Q: What does LDA give for rhombohedral YCd₂PO₆ in R3̄?
A: The calculated bandgap energy is 2.1 eV.

Task: estimate the PBEsol+SOC result for tetragonal AuAlS₂ (gold aluminum sulfide) in I4̄2d.
Answer: hole effective mass mh* harmonically averaged over directions 0.462 m_e

Q: What does LDA give for Sn5PbTe6 in P-31m (remark: doubtful: it includes the strain energy of another functional's geometry)?
A: The E_f is -0.2 eV/atom.

Task: estimate the HSE06 result for orthorhombic AgCaAsO₄ in Cmcm.
Answer: calculated bandgap energy 3.2 eV

Q: What does HSEsol give for cubic intermetallic ZnRh₂ in Fd3̄m?
A: The calculated bandgap energy is 0.0 eV.

Task: estimate the r²SCAN result for LiBa2AgBr6 in R3.
Answer: average electron effective mass 0.37 m_e

Task: estimate the SevenNet-l3i5 (machine-learned potential) result for rhombohedral intermetallic Nb₂WMo₄ in R3m.
Answer: bulk modulus B 245 GPa

Task: estimate the BEEF-vdW result for Nb2MoZn in P4/mmm.
Answer: lowest zone-center optical phonon frequency (negative if imaginary) 135.5 cm^-1

Task: estimate the PBEsol on HSE06 bands+SOC result for tetragonal B₂NP in P4̄m2 (+3% biaxial strain in the (110) plane) (remark: doubtful: the k-mesh, or the interpolation on it, may be too coarse).
Answer: orientation-averaged electron mobility at 300 K 188.9 cm² V⁻¹ s⁻¹, mean electron mobility in the plane of strain at 300 K 256.3 cm² V⁻¹ s⁻¹, cross-plane electron mobility (normal to the strained plane, 300 K) 54.16 cm² V⁻¹ s⁻¹, orientation-averaged mobility of holes at 300 K 335.1 cm² V⁻¹ s⁻¹, average hole drift mobility in the plane of strain at 300 K 361.5 cm² V⁻¹ s⁻¹ and hole drift mobility perpendicular to the plane of strain (T = 300 K) 282.3 cm² V⁻¹ s⁻¹

Q: What does r2SCAN+rVV10 give for cubic intermetallic Cu₃NiAl₈ in Pm3̄m (on the lattice of NiPt3Al8) (remark: doubtful)?
A: The electronic DOS in a window of about ±0.4 eV centered on the Fermi energy is 0.286 states/eV per atom.

Q: What does RPA@r2SCAN give for PdIn2 in Fm-3m?
A: The E_f is -0.5 eV/atom.

Q: What does SevenNet-l3i5 (machine-learned potential) give for trigonal Mo₃NbCN₃ in P3m1?
A: The lowest zone-center optical phonon frequency (negative if imaginary) is 65.29 cm^-1.

Q: What does LDA give for hexagonal intermetallic AuAl in P6₃/mmc?
A: The E_f is -0.4 eV/atom.
When AuAl (phase not stated) is measured, the formation enthalpy is -77.4 kJ/mol (assumed ordered).

Task: estimate the BEEF-vdW result for tetragonal intermetallic CrAu₂Pd in P4/mmm.
Answer: net spin moment 1.1 Bohr magnetons per atom

Task: estimate the r²SCAN result for tetragonal intermetallic MnAlSn in I4mm.
Answer: calculated smallest direct gap 0.841 eV

Q: What does HSE06 give for monoclinic Ga₂ZnGeN₄ in Pm (on the lattice of ZnAl2GeN4)?
A: The calculated smallest direct gap is 2.560 eV.
Experimentally, unstrained Ga2ZnGeN4 (alloy, P63mc) has a band gap of 3.02 eV.

Task: estimate the vdW-DF3-opt1 result for Ag4SiGeSe2S4 in Cm.
Answer: electronic DOS in a window of about ±0.4 eV centered on the Fermi energy 0.101 states/eV per atom

Q: What does r²SCAN give for monoclinic Ga₂PSb in C2/m?
A: The lowest zone-center optical phonon frequency (negative if imaginary) is 66.81 cm^-1.

Q: What does PET-MAD-S 1.6 (machine-learned potential) give for rhombohedral Pb₃MgS₄ (lead magnesium sulfide) in R3̄m?
A: The bulk modulus B is 60 GPa.

Q: What does PBEsol+SOC give for trigonal Ge₇Sn₉ in P3m1 (remark: doubtful: it includes the strain energy of another functional's geometry)?
A: The E_f is 0.1 eV/atom.

Task: estimate the GFN1-xTB (tight binding) result for orthorhombic AlGaP₂ (aluminum gallium phosphide) in Pmn2₁.
Answer: V/N 23 Å^3/atom

Task: estimate the TM result for monoclinic sodium aurate in C2/m.
Answer: V/N 13 Å^3/atom

Task: estimate the PBEsol result for orthorhombic Ag₄BrCl₃ in Amm2.
Answer: hole effective mass mh* harmonically averaged over directions 0.574 m_e, highest phonon frequency at q = 0 for the cell used in the calculation 212.8 cm^-1 and AgCl–AgBr mixing energy (P42/mnm endmembers as reference) 1.562 meV atom⁻¹

Q: What does PBEsol give for tetragonal intermetallic Ti₂Sn in I4/mmm (on the lattice of Hf2Sn) (remark: without LO-TO splitting)?
A: The ω_max(Γ) is 202 cm^-1.

Task: estimate the LDA result for tetragonal intermetallic Ta₂CrIr in P4/mmm (at 16 GPa).
Answer: V/N 14 Å^3/atom

Task: estimate the MN15-L result for rhombohedral FrOsF₆ (francium osmium fluoride) in R3̄m (remark: doubtful).
Answer: hole effective mass mh* harmonically averaged over directions 7.307 m_e

Task: estimate the PBEsol result for rhombohedral intermetallic Sr₂PtCu₃ in R3̄m.
Answer: E_f -0.2 eV/atom

Q: What does r²SCAN give for Zn2PN3 in Cmc21 (+1% uniaxial strain along [100])?
A: The lowest zone-center optical phonon frequency (negative if imaginary) is 130.6 cm^-1, the orientationally averaged electronic relative permittivity εr,∞ is 5.026 and the orientationally averaged refractive index in the long-wavelength limit is 2.242.

Task: estimate the HSE06 result for LaScNiCu in Amm2.
Answer: electronic DOS in a window of about ±0.2 eV centered on the Fermi energy 0.637 states/eV per atom

Task: estimate the MS1 result for tetragonal Cu₂HOCl in P4mm.
Answer: calculated bandgap energy 0.4 eV

Q: What does PBEsol give for orthorhombic ZnCdMg₂TeSe₃ in Pmm2?
A: The orientationally averaged electronic relative permittivity εr,∞ is 6.311 and the orientationally averaged refractive index in the long-wavelength limit is 2.512.

Q: What does PBEsol give for monoclinic Ba₂CaSnTe₄ (barium calcium tin telluride) in P2/m?
A: The calculated bandgap energy is 1.4 eV.